DFT results

Within r2SCAN, a 2D sheet of S2Se2TiZr (uniaxial strain ε_yy = +2%, y in-plane and ⊥ shortest lattice vector) is found to have a calculated E_gap of 0.19 eV. orthorhombic ZnGeN2 (space group Pna21) was studied in HSE06@PBE, where its calculated E_gap equals 3.17 eV. Measurements on ZnGeN2 (Pna21) find a band gap of 3.3 eV (orthorhombic). CdO4Zn3 (space group Cm) (+1.2% biaxial strain parallel to (001)) was studied in PBE0@PBE, where its calculated E_gap equals 2.67 eV. Experimentally, CdO4Zn3 (alloy, P63mc) has a band gap of 2.46 eV (film, near-band-edge luminescence). Within PBE, As2Cu4K (space group R-3m) is found to have a calculated E_gap of 0.00 eV. Within PW91, Co5Fe2Pt3 (space group P3m1) is found to have a calculated E_gap of 0.00 eV. Within LDA, AlC3TaZr (space group C2) is found to have a calculated E_gap of 0.00 eV. GaIn3Se2Te2 (space group F222) (+1% [001] uniaxial strain) was studied in r2SCAN, where its calculated E_gap equals 0.25 eV. Within rVV10, cubic GeTe (space group Fm-3m) is found to have a calculated E_gap of 0.56 eV. As measured, GeTe (R3m) has an optical gap of 0.8 eV (crystalline, approximate absorption edge, probably Burstein-shifted above the true gap). AlB7N8 (space group Cm) (at 2 GPa) was studied in PBE+D3(BJ), where its calculated E_gap equals 1.49 eV. lithium hydroxide (LiOH) (space group P4/nmm) (+1% biaxial strain parallel to (001)) was studied in rev-vdW-DF2, where its calculated E_gap equals 4.09 eV. Within PBEsol, strontium hafnate (SrHfO3) (space group Pnma) is found to have a calculated E_gap of 4.18 eV. In experiments on SrHfO3 (Pnma), the band gap is 6.1 eV (film, spectroscopic ellipsometry). H2KO3PS (space group Cm) was studied in HSE06@PBE, where its calculated E_gap equals 6.00 eV. Within PBE, BaO6PbTi2 (space group Amm2) is found to have a calculated E_gap of 2.37 eV. rutile germania was studied in HSE06@PBE, where its calculated E_gap equals 3.41 eV. Measurements on it find a band gap of 4.68 eV (rutile). Within PBEsol, AlGaN2 (space group Pmmn) is found to have a calculated E_gap of 2.08 eV. forsterite (magnesium orthosilicate) (space group Pnma) was studied in HSE06@PBE, where its calculated E_gap equals 6.73 eV. In experiments on Mg2SiO4 (Pnma), the band gap is 8.7 eV (forsterite, 300 K, normal-incidence specular reflectance). zinc-blende GaP (space group F-43m) was studied in PBE, where its calculated E_gap equals 1.47 eV. Measurements on it find a band gap of 2.26 eV (approximate). Within PBEsol, O4TiV (space group I-4m2) (initially of Imm2 symmetry) is found to have a calculated E_gap of 0.00 eV. Within PBEsol, orthorhombic silver(I) selenide (-0.75% biaxial strain parallel to (001)) is found to have a calculated E_gap of 0.00 eV. When unstrained Ag2Se (P212121) is measured, the band gap is 0.2 eV (polycrystal). Within HSE06, CsF6RbZr (space group P-3m1) (P-3m1 site ordering, fraction of unlike pairs = 0%) is found to have a calculated E_gap of 9.22 eV. Within PBEsol, AlInP2 (space group P-4m2) is found to have a calculated E_gap of 1.50 eV. As measured, In0.5Al0.5P (zincblende random alloy, F-43m) has a smallest direct gap of 2.6 eV (film, low-temperature optical absorption). Within HSE06, cubic BaSnO3 (space group Pm-3m) (+2.4% biaxial strain in the (110) plane) is found to have a calculated E_gap of 1.48 eV. Experimentally, unstrained BaSnO3 (perovskite, Pm-3m) has a band gap of 3.0 eV (approximate). Within HSE06@PBE, a sheet of Sn2PtS2Se4 (+1.6% biaxial strain in its plane) is found to have a calculated E_gap of 1.82 eV. Within PBE, HfSi4Ti (space group F222) (same cell size and shape as TiVSi4) is found to have a calculated E_gap of 0.00 eV.